compound; space group; case; functional; remark; magnetic moment [μB/atom]; experimental value
UAsTe; P4/nmm; +1.5% biaxial strain in the (001) plane; PBEsol; -; 0.73; unstrained UAsTe (I4/mmm): saturation moment per atom 0.43 μB (magnetization)
bcc iron; Im-3m, No. 229; -; PBEsol+SOC; -; 2.09; saturation moment per atom 2.22 μB (bulk)
MnCo4Al2Cd; Pmmm; on the lattice of MnCo4Al2In; r²SCAN+rVV10; -; 0.83; -
tetragonal CrPt6Cu; P4/mmm, No. 123; P4/mmm ordered phase, 67% dissimilar pairs; PBEsol; doubtful; 0.27; -